First-principles data

When carbon replacing nitrogen in trigonal Li2MnN2 (space group P-3m1) (4.17% C) is calculated with PBEsol, the total spin magnetic moment of the cell is 35 Bohr magnetons and the max. atomic spin moment ms is 2.473 Bohr magnetons.
When cubic ordered BeSe0.25S0.75 (space group P-43m) is calculated with PBEsol, the volume is 15 Å3/atom.
We ran PBEsol+D3(BJ) on a slab model of the (111) surface of LiZn (about 11 Å thick, with Cd for the outermost Li) and found that its DOS near EF (about ±0.2 eV) is 0.373 states/eV per atom.
We ran r²SCAN on a (110) film of MgTe (about 12 Å thick, with S for the outermost Te) and found that its electron affinity is 3.3 eV.
We ran PBEsol on zinc-blende aluminum antimonide(110) (6.5 Å film) and found that its work function Φ is 5.0 eV. Experiment gives the (110) surface of AlSb (F-43m) a work function of 4.86 eV (single crystal, (110) face, p-type, cleaved facet).
We ran PW91 on neutral interstitial copper in trigonal ordered Sc0.5Al0.5N (space group P3m1) (36-atom cell) and found that its calculated largest eigenvalue gap in the neighborhood of the Fermi level is 2.048 eV and its calculated gap between the highest occupied and lowest unoccupied levels is 0.111 eV.
We ran PBEsol+D3(BJ) on tetragonal SrCu2Sb2(100) (space group P4/nmm) (9.0 Å film) and found that its work function Φ is 4.1 eV.
We ran vdW-DF-cx on sulfur replacing oxygen (site 1 of 2) in tetragonal manganese chromite (space group I41md) (1 in 16) and found that its total spin magnetic moment of the cell is 0.000 Bohr magnetons and its max. atomic spin moment ms is 4.278 Bohr magnetons.
When hexagonal PbCdSSe (space group P63mc) is calculated with PBE, the volume is 30 Å3/atom.
When a neutral lanthanum vacancy in tetragonal LaMnSi (space group P4/nmm) (24-atom cell, from the pure elements) is calculated with PBEsol, the formation enthalpy is 3.1 eV.
When an isolated sheet of trigonal vanadium diselenide (space group P-3m1) (3 layers) is calculated with LDA (remark: not the ground state; doubtful), the work function Φ is 5.3 eV. In experiments on VSe2 (P-3m1), the work function is 5 eV (film, 1 layer, 300 K, synchrotron photoemission).
We ran SevenNet-0 (machine-learned potential) on a neutral O vacancy (site 5 of 6) in MgZn2O3 (space group P3m1) (36-atom cell, from the pure elements) and found that its formation enthalpy is 6.1 eV.
When indium replacing magnesium in rhombohedral MgSnAs2 (space group R3m) (14.3% In) is calculated with r²SCAN+D3(BJ) (remark: doubtful), the DOS near EF (about ±0.4 eV) is 0.120 states/eV per atom.
We ran LDA+SOC on arsenic replacing selenium (next to 2 Hf and 1 Ta) in monoclinic ordered Hf0.5Zr0.5TaSe4 (space group P2/m) (12.5% As) and found that its DOS near EF (about ±0.4 eV) is 0.372 states/eV per atom.
When rhombohedral thallium arsenic selenide(11-20) (space group R3m) (4.9 Å film) is calculated with PBEsol, the electron affinity is 2.9 eV.
We ran PBEsol on R-niobium pentoxide(100) (6.4 Å film) and found that its γ_surf is 0.8 J m⁻².
We ran r²SCAN on neutral antisite selenium on the sulfur sublattice (site 3 of 3) in monoclinic ordered ZnS0.6Se0.2Te0.2 (space group Cm) (30-atom cell, from the pure elements) (remark: doubtful: it includes the strain energy of another functional's geometry) and found that its formation enthalpy is 0.1 eV.
When an isolated sheet of tetragonal Ge2CO2 (space group I-4m2) (2 layers) is calculated with SevenNet-0+D3(BJ) (machine-learned potential), the cleavage energy is 0.5 J m⁻².
We ran PBE on neutral antisite silver on the sulfur sublattice (site 2 of 3) in hexagonal La3AgGeS7 (space group P63) (24-atom cell, from the pure elements) and found that its formation enthalpy is 3.8 eV.
When tetragonal SnSiTe (space group P4/nmm) is calculated with r²SCAN+rVV10+SOC, the DOS near EF (about ±0.4 eV) is 0.381 states/eV per atom.
We ran SevenNet-l3i5 (machine-learned potential) on Na2LiRh3O6 (space group C2/m) and found that its shear modulus (VRH average) is 47.94 GPa, its Young's modulus (Voigt–Reuss–Hill average) is 128.2 GPa, its highest Γ-point phonon frequency of the simulation cell is 501.1 cm^-1, its ΔH_mix relative to NaRhO2 (R-3m) and LiRhO2 (R-3m) is 14.46 meV per atom, its Poisson's ratio (Hill) is 0.337 and its polycrystalline longitudinal sound velocity is 5.785 km s⁻¹.
We ran PBE on tetragonal BeZn4Se5 (space group I-4m2) (remark: without LO-TO splitting) and found that its highest-frequency Γ mode without LO–TO splitting is 489 cm^-1.
We ran rev-vdW-DF2 on an isolated sheet of monoclinic ordered W0.5Mo0.5Te2 (space group C2/m) (2 layers) and found that its ionization potential (IP) is 5.0 eV.
When tetragonal LiAgF2(110) (space group I-42d) (5.5 Å film) is calculated with PET-OMat-S (machine-learned potential), the γ_surf is 0.3 J m⁻².